First-principles data

Crystal & Symmetry & System & Functional & Remark & Result & expt. \\
\hline
BiFe$_{2}$NaO$_{6}$ & R3, no. 146 & alternating spin-up and spin-down (0001) planes & GGA-PBEsol & - & average volume per atom 10.7 Å^3/atom & - \\
S$_{2}$TeZn$_{3}$ & P6$_{3}$mc, no. 186 & - & SevenNet-l3i5 (machine-learned potential) & - & average volume per atom 23.4 Å^3/atom & - \\
Ni$_{2}$Rh$_{5}$ & I4/mmm, no. 139 & 8 GPa & PET-OMat-S (machine-learned potential) & - & average volume per atom 12.7 Å^3/atom & - \\
OsTa$_{4}$ & I4/m, no. 87 & - & mBEEF & - & average volume per atom 16.4 Å^3/atom & - \\
C$_{6}$H$_{7}$FO$_{3}$ & P1, no. 1 & 1 GPa & mBEEF & doubtful & hole eff. mass (directional harmonic avg.) 6.869 m_e & - \\
CoF$_{6}$GaIn & C2, no. 5 & - & GGA-PBEsol & doubtful: two programs disagree under PBEsol & largest atomic spin magnetic moment 2.610 μ_B & - \\
HP1-S$_{2}$Si & - & -1.2% strain applied along the [001] axis & vdW-DF-C09 & - & average volume per atom 22.0 Å^3/atom & unstrained S2Si (I-42d): volume = 21.34 Å³/atom (diffraction) \\
Al$_{2}$Ge$_{3}$Zr$_{5}$ & R-3m, no. 166 & - & PET-OMat-S (machine-learned potential) & - & average volume per atom 21.4 Å^3/atom & - \\